First-principles data

compound & space group & case & observed & method & volume [Å^3/atom] \\
\hline
Au$_{2}$BaMgZn & I$\bar{4}$m2 & - & - & r2SCAN-L & 24 \\
chalcopyrite As$_{2}$GeZn & - & - & volume 22.40 Å³/atom (diffraction) & PET-OMat-S (machine-learned potential) & 24 \\
Al$_{3}$As$_{3}$GaSb & P3m1 & - & - & r2SCAN & 24 \\
Hg$_{2}$Mg$_{2}$Se$_{3}$Te & P$\bar{4}$m2 & under biaxial strain of +1.6% in the (100) plane & - & HSE06 & 30 \\